DFT results

aluminum titanium oxide (AlTi2O4) (I-4, tetragonal); HSE06; largest sphere-integrated Ti moment magnitude 0.91 μ_B
Sr2Co2O5 (Cm); HSE06; largest sphere-integrated Co moment magnitude 2.79 μ_B; largest sphere-integrated O moment magnitude 0.28 μ_B; vs experiment: SrCoO2.5 (Ima2): ordered moment 3.12 μB (for Co, give or take 0.13, the larger of two, on the octahedral site, at 10 K, by neutron diffraction, on a powder)
C2H9CoNO7P2 (P-1, triclinic); HSE06; largest sphere-integrated Co moment magnitude 2.63 μ_B
potassium zinc manganese fluoride (K3ZnMn2F9) (P-3m1, trigonal); HSE06; largest sphere-integrated Mn moment magnitude 4.24 μ_B
MnGa2I6Cl2 (C2/m, monoclinic); HSE06; largest sphere-integrated Mn moment magnitude 4.52 μ_B
magnesium nickel oxide (MgNi2O4) (Pmmn, orthorhombic); HSE06; largest sphere-integrated Ni moment magnitude 0.94 μ_B; largest sphere-integrated O moment magnitude 0.29 μ_B
magnesium iron chromium oxide (Mg14FeCrO16) (Pmmm, orthorhombic); HSE06; largest sphere-integrated Fe moment magnitude 3.44 μ_B; largest sphere-integrated Cr moment magnitude 3.13 μ_B
potassium lead iron bromide (KPbFe2Br8) (C2/m, monoclinic); HSE06; largest sphere-integrated Fe moment magnitude 3.75 μ_B
silver nickel chloride (Ag2NiCl4) (Cmmm, orthorhombic); HSE06; largest sphere-integrated Ni moment magnitude 1.70 μ_B
tantalum niobium oxide (Ta2NbO6) (P42/mnm, tetragonal); HSE06; largest sphere-integrated Nb moment magnitude 0.39 μ_B
francium potassium vanadium fluoride (Fr2KV3F12) (R-3, rhombohedral); HSE06; largest sphere-integrated V moment magnitude 1.51 μ_B
cesium mercury aluminum chloride (CsHgAl2Cl8) (R-3, rhombohedral); HSE06; largest sphere-integrated Hg moment magnitude 0.44 μ_B
Rb3OsO4(OH)2 (P21/m, monoclinic); HSE06; largest sphere-integrated Os moment magnitude 0.37 μ_B; largest sphere-integrated O moment magnitude 0.14 μ_B
Ba2N2S (C2/c, monoclinic); HSE06; largest sphere-integrated N moment magnitude 0.25 μ_B
holmium copper iron oxide (HoCu3Fe4O12) (Im-3, cubic); HSE06 (remark: 4f moments left out); largest sphere-integrated Fe moment magnitude 3.97 μ_B
barium vanadium oxide (Ba2VO4) (Pnma, orthorhombic); HSE06; largest sphere-integrated V moment magnitude 0.70 μ_B